1. CdIn2Se2Te2 [C2], -3% uniaxial strain along [100]: SevenNet-l3i5 (machine-learned potential) atomic volume 34 Å3/atom
2. Zn5MgO6 [Cm, No. 8], uniaxial strain ε = -3% along [100]: rigid-ion Morse (force field) atomic volume 12 Å3/atom
3. Cd3SeTe2 [Cm, No. 8], ordered, space group Cm, 39% unlike pairs: Stillinger-Weber (force field) atomic volume 32 Å3/atom
4. bcc Nb: CHGNet 0.3.0 (machine-learned potential) atomic volume 18 Å3/atom; vs lab value: volume 18.56 Å³/atom (diffraction)
5. Ti4LaPb2NaO12 [P-42m, No. 111]: GGA-PBE atomic volume 12 Å3/atom
6. Ga6WHf [C2/m, No. 12]: SevenNet-l3i5 (machine-learned potential) atomic volume 16 Å3/atom
7. CeCrAsS [P4/nmm]: GGA-PBEsol atomic volume 19 Å3/atom
8. Zr4AgCu [C2/m]: r²SCAN atomic volume 20 Å3/atom
9. InSc2YAs4 [I4/mmm, No. 139]: GGA-PBEsol atomic volume 22 Å3/atom
10. Ba2NbSnO6 [P4/mmm]: SevenNet-l3i5 (machine-learned potential) atomic volume 15 Å3/atom
11. SnPbSTe [P4/mmm, No. 123], external pressure of 1 GPa: optB88-vdW atomic volume 31 Å3/atom
12. TcOsO6 [P4/mmm, No. 123]: GGA-PBEsol atomic volume 13 Å3/atom
13. Co9S8 [Fm-3m, No. 225], +1.5% equibiaxial strain in (110): r²SCAN atomic volume 14 Å3/atom; vs lab value: unstrained Co9S8 (Fm-3m): volume 14.39 Å³/atom (diffraction)
14. In [I-43d, No. 220], -2% equibiaxial strain in (001): GGA-PBEsol atomic volume 26 Å3/atom; vs lab value: unstrained In (I4/mmm): volume 26.02 Å³/atom (diffraction)
15. RbVO2 [P4/mmm]: GGA-PBEsol atomic volume 14 Å3/atom
16. TiHfSrBaO6 [Pmm2, No. 25]: DFT-LDA atomic volume 13 Å3/atom
17. Co7Si4 [P-6m2, No. 187]: GGA-PBE atomic volume 11 Å3/atom
18. Pb2ZrTiO6 [R3m], +0.8% biaxial strain in the (0001) plane: DFT-LDA atomic volume 13 Å3/atom
19. In5AlSb6 [P-4m2], at 6 GPa: PET-MAD-S 1.6 (machine-learned potential) atomic volume 31 Å3/atom
20. ordered Al0.75Ga0.25Te [I422, No. 97], external pressure of 6 GPa: GGA-PBEsol atomic volume 23 Å3/atom
21. ordered Sn0.2Si0.3Ge0.5 [I-4m2, No. 119]: MACE-MPA-0 (machine-learned potential) atomic volume 24 Å3/atom
22. Ge3C [C2/m, No. 12]: GGA-PBEsol atomic volume 17 Å3/atom
23. TaAg [P4/nmm]: LAK atomic volume 19 Å3/atom
24. Pb3SeTe2 [C2/m, No. 12], ordered variant in C2/m: GGA-PBEsol atomic volume 32 Å3/atom